First-principles data

Ba₂ZrTiO₆ [P4/mmm, No. 123], uniaxial strain ε = -2% along [001]
functional: GLLB-SC
remark: doubtful
hole eff. mass (directional harmonic avg.): 1.630 m_0

Li₈S₃O [Pm3̄m, No. 221], +2.25% equibiaxial strain in (001), other strain components zero
functional: DFT-PBEsol
computed bandgap energy: 2.81 eV

IrPtSi₂ [Pmn2₁, No. 31], uniaxial strain ε = +1% along [100]
functional: DFT (r2SCAN)
longest Pt–neighbour distance in the first coordination sphere: 3.011 angstrom
average strain perpendicular to the loading direction: -0.261 %

Ti₂WFe₉ [R3m, No. 160]
functional: DFT-PBE
formation enthalpy: -0.01 eV atom⁻¹

AuTlSe2 [I-4m2]
functional: DFT-PBEsol
formation enthalpy: 0.03 eV atom⁻¹

YHg [Pm3̄m, No. 221], ε_biax = +1% in the (001) plane
functional: PET-OMat-S (machine-learned potential)
cell volume per atom: 26.1 Å3/atom
lab value: unstrained YHg (Pm-3m): volume 24.92 Å³/atom (diffraction)

GaAl4As5 [Cm], on the lattice of GaAl4P5
functional: DFT-PBEsol
mean NN distance: 2.365 angstrom
average As-site bond length (4 nearest neighbors): 2.366 angstrom

Hf₂Ag [I4/mmm, No. 139], ε_biax = -1.5% in the (001) plane
functional: AM05
remark: doubtful: differences from other cells or methods may come from unequal k-meshes, smearings or other settings; without LO-TO splitting
highest optical phonon frequency at Γ: 161 cm-1

In3V3N8 [P-6]
functional: PET-OMat-S (machine-learned potential)
lowest zone-centre optic mode frequency (negative when imaginary): -151.6 cm-1

orthorhombic lanthanum tantalate
functional: DFT (LDA)
remark: doubtful: it includes the strain energy of another functional's geometry
formation enthalpy: -3.57 eV atom⁻¹

Pb2CdWO6 [Imm2]
functional: LAK
remark: doubtful
electron effective mass: 1.89 m_0

α-cobalt(II) sulfate, ferromagnetic (001) planes stacked antiferromagnetically
functional: DFT-PBE
computed direct band gap: 0.710 eV